matlockite-type CaFBr: theory against experiment

### Lattice constant c
| source | value | notes |
|---|---|---|
| PBEsol | 8.062 Å | calculated |
| expt. | 8.05 Å | - |
| expt. | 8.051 Å | PbFCl type |

### Lattice constant a
| source | value | notes |
|---|---|---|
| PBEsol | 3.828 Å | calculated |
| expt. | 3.883 Å | PbFCl type |